According to vdW-DF2, InAlP2 (I-42d) has a lattice parameter a of 5.834 angstrom and a lattice constant c of 11.577 angstrom.

According to LDA, antifluorite Na2S (Fm-3m) has a bulk modulus of 34 GPa. In experiments on it, the bulk modulus is 49.4 GPa (antifluorite).

At the vdW-DF-cx level, Na2In2GeS6 (Cc) shows a mean atomic volume of 25.2 Å³/atom. In experiments on it, the volume is 25.07 Å³/atom (293 K, diffraction).

At the RPBE level, lanthanum zirconate (La2Zr2O7) (Fd-3m) shows a mean atomic volume of 14.9 Å³/atom. In experiments on La2Zr2O7 (Fd-3m), the volume is 14.35 Å³/atom (diffraction).

At the PBE level, BGO (bismuth germanate) shows a mean atomic volume of 16.1 Å³/atom. As measured, it has a volume of 15.22 Å³/atom (diffraction).

According to optB88-vdW, ZnTe (F-43m) has a speed of sound for longitudinal waves of 3.67 km/s, a transverse sound velocity v_t of 1.99 km/s and a θ_Debye of 213 K. In experiments on ZnTe (F-43m), the longitudinal speed of sound is 3.8 km/s (298 K) and the Debye temperature is 223 K (zincblende, from elastic constants, low-temperature limit).

At the BLYP level, body-centered cubic vanadium shows an orientation-averaged shear modulus G of 14.2 GPa, an E_iso of 41.4 GPa, an isotropic transverse contraction ratio of 0.459, a second-order elastic constant C11 of 244 GPa, a second-order elastic constant C12 of 133 GPa and a second-order elastic constant C13 of 133 GPa. Experimentally, V (Im-3m) has a shear modulus of 46.7 GPa (A2), a Young's modulus of 130 GPa (293 K), a Poisson's ratio of 0.365 (isotropic mean value), a C11 of 229 GPa (bcc) and a C12 of 120.17 GPa (bcc, single crystal, 300 K).

At the evGW0 level, titanium trisulfide (TiS3) (P21/m) (structure relaxed with r2SCAN+rVV10) shows a calculated bandgap energy of 1.29 eV. As measured, it has a band gap of 0.9 eV (77 K, photocurrent spectroscopy).

At the HSE06+D3 level, vacancy-ordered double perovskite cesium tin(IV) iodide shows an enthalpy of formation of -1.06 eV/atom.

At the LDA level, 2H-MoSe2 (P63/mmc) shows an electronic contribution to the dielectric constant of 14.1. Experimentally, it has an electronic permittivity of 17.1 (2H, in the basal plane, infrared reflectivity).

At the r2SCAN0 level, Ca4LaO(BO3)3 (Cm) shows a lattice parameter a of 8.124 angstrom, a cell parameter along the b axis of 15.985 angstrom, a lattice constant c of 3.618 angstrom and a crystallographic angle β of 101.43 deg. In the lab, Ca4LaO(BO3)3 (Cm) shows a = 8.168, b = 16.081, c = 3.63 Å (X-ray diffraction, on the paper's own axes).

According to revPBE+D3, cubic barium titanate has an enthalpy of formation of -3.09 eV/atom. As measured, BaTiO3 (P4mm) has a formation enthalpy of -1659.8 kJ/mol (298 K).